Calculations on CoCu (R-3m, #166) (uniaxial strain ε = -1.5% along [11-20]) with MS2 yield a density of states within about 0.2 eV of the Fermi level of 0.458 states/eV per atom, a mean Fermi velocity of 5.816 10⁵ m/s, a spin polarisation near the Fermi level of -32.33 % and a largest spin moment on one atom of 1.809 μB.

With LDA (VWN), we obtain for SnNiPF (P4/mmm, #123) (under an applied pressure of 12 GPa) a density of states within about 0.2 eV of the Fermi level of 0.891 states/eV per atom, a mean Fermi velocity of 2.627 10⁵ m/s, a spin polarisation near the Fermi level of -70.41 % and a largest spin moment on one atom of 0.553 μB.

Calculations on CdGeN2 (R3m, #160) with DFT-PBE yield a density of states within about 0.2 eV of the Fermi level of 0.127 states/eV per atom.

With DFT-PBEsol, we obtain for AgCu4 (C2/m, #12) (ε_biax = +2% in the (100) plane) a density of states within about 0.2 eV of the Fermi level of 0.302 states/eV per atom, an energy relative to the unstrained cell of 3.493 meV/atom and a mean in-plane stress, positive in tension of 1.762 GPa.

Experimentally, CrSb2 (Pnnm) has an ordered moment of 1.94 μB (marcasite, for Cr, neutron diffraction). Calculations on CrSb2 (Pnnm, #58) with vdW-DF-C09 (remark: not the ground state) yield a density of states within about 0.2 eV of the Fermi level of 0.625 states/eV per atom, a spin polarisation near the Fermi level of -76.87 % and a largest spin moment on one atom of 2.038 μB.

With PBE+D3(BJ), we obtain for NbTi2Se6 (C2/m) a density of states within about 0.2 eV of the Fermi level of 0.451 states/eV per atom.

With DFT-PBEsol, we obtain for CoPtCu (P3m1) (+1.6% biaxial strain in the (0001) plane, other dimensions held) a density of states within about 0.2 eV of the Fermi level of 0.974 states/eV per atom, a mean Fermi velocity of 3.506 10⁵ m/s, a spin polarisation near the Fermi level of -62.89 %, a largest spin moment on one atom of 1.800 μB, an energy relative to the unstrained cell of 9.429 meV/atom and a mean in-plane stress, positive in tension of 7.797 GPa.

With DFT (LDA), we obtain for TiSeTe (P-6m2, #187) a density of states within about 0.2 eV of the Fermi level of 0.627 states/eV per atom.

Calculations on Ag (R-3m) with PBE+D3(BJ) yield a density of states within about 0.2 eV of the Fermi level of 0.272 states/eV per atom and a mean Fermi velocity of 13.26 10⁵ m/s.

With vdW-DF-C09, we obtain for TaRu3 (Pm-3m) (+1.5% uniaxial strain along [110], other dimensions held) a density of states within about 0.2 eV of the Fermi level of 1.122 states/eV per atom, a mean Fermi velocity of 4.814 10⁵ m/s, an energy relative to the unstrained cell of 5.330 meV/atom and a uniaxial stress, positive in tension of 7.472 GPa.

In the lab, Ti (P6/mmm) shows a shear modulus of 60 GPa (polycrystal, resonant ultrasound) and a Young's modulus of 152 GPa (polycrystal, resonant ultrasound). In the lab, Ti (P63/mmc) shows a Poisson's ratio of 0.34 (>99% purity). With DFT-PBEsol, we obtain for Ti (P6/mmm) a density of states within about 0.2 eV of the Fermi level of 0.962 states/eV per atom, a mean Fermi velocity of 2.294 10⁵ m/s, a shear modulus (Hill average) of 63.51 GPa, a Young's modulus (Hill average) of 161.9 GPa, an energy relative to the hcp structure of -13.55 meV/atom and a Poisson's ratio (Hill average) of 0.275.

With LAK, we obtain for PdAuSn6Bi2 (P2) (remark: doubtful) a density of states within about 0.2 eV of the Fermi level of 0.337 states/eV per atom.

Calculations on fluorite-type PtAl2 (Fm-3m, #225) with DFT-PBEsol yield a density of states within about 0.2 eV of the Fermi level of 0.392 states/eV per atom and a mean Fermi velocity of 9.987 10⁵ m/s.

Calculations on a 2D sheet of FeSe (biaxial in-plane strain ε = +0.8%) with DFT-PBE (remark: doubtful) yield a density of states within about 0.2 eV of the Fermi level of 0.657 states/eV per atom, an energy relative to the unstrained cell of 0.861 meV/atom and a mean in-plane stress, positive in tension of 0.624 N/m.

With DFT (LDA), we obtain for Co4TiGe (P-6m2, #187) a density of states within about 0.2 eV of the Fermi level of 1.040 states/eV per atom.

With DFT-PBEsol, we obtain for Fe3Li3Se4 (Cm, #8) (ε_biax = -1.5% in the (001) plane) a density of states within about 0.2 eV of the Fermi level of 0.802 states/eV per atom, a spin polarisation near the Fermi level of -13.22 %, a largest spin moment on one atom of 2.673 μB, an energy relative to the unstrained cell of 1.839 meV/atom and a mean in-plane stress, positive in tension of -1.240 GPa.

Calculations on beta-SrSi2 (I41/amd) (+1.2% uniaxial strain along [001]) with DFT-PBE yield a density of states within about 0.2 eV of the Fermi level of 0.308 states/eV per atom, an energy relative to the unstrained cell of 1.181 meV/atom and a uniaxial stress, positive in tension of 1.483 GPa.

With DFT-PBEsol, we obtain for CrMnSi2 (Pmn21, #31) a density of states within about 0.2 eV of the Fermi level of 0.738 states/eV per atom, a spin polarisation near the Fermi level of 67.04 % and a largest spin moment on one atom of 0.991 μB.

With DFT-r2SCAN, we obtain for ordered Zr0.75Ti0.25Si (Pm, #6) (-3% [010] uniaxial strain, lateral dimensions fixed) a density of states within about 0.2 eV of the Fermi level of 0.266 states/eV per atom, an energy relative to the unstrained cell of 13.43 meV/atom and a uniaxial stress, positive in tension of -8.533 GPa.

With DFT-PBEsol, we obtain for TiNiSi2 (P4/mmm, #123) (ε_biax = +0.75% in the (110) plane) a density of states within about 0.2 eV of the Fermi level of 0.485 states/eV per atom, a mean Fermi velocity of 4.060 10⁵ m/s, an energy relative to the unstrained cell of 1.318 meV/atom and a mean in-plane stress, positive in tension of 2.382 GPa.

With DFT-r2SCAN, we obtain for CoAgAl (P3m1) a density of states within about 0.2 eV of the Fermi level of 0.331 states/eV per atom, a mean Fermi velocity of 5.902 10⁵ m/s, a spin polarisation near the Fermi level of 4.32 % and a largest spin moment on one atom of 1.554 μB.

With DFT (LDA), we obtain for WTiC2 (R-3m, #166) a density of states within about 0.2 eV of the Fermi level of 0.307 states/eV per atom and a mean Fermi velocity of 6.123 10⁵ m/s.

Calculations on Ba2TaIrO6 (P4/mmm, #123) (ε_biax = +4.5% in the (001) plane) with TPSS yield a density of states within about 0.2 eV of the Fermi level of 0.264 states/eV per atom.

Calculations on MgAg2In (Fm-3m, #225) with SCAN yield a density of states within about 0.2 eV of the Fermi level of 0.192 states/eV per atom and a mean Fermi velocity of 14.90 10⁵ m/s.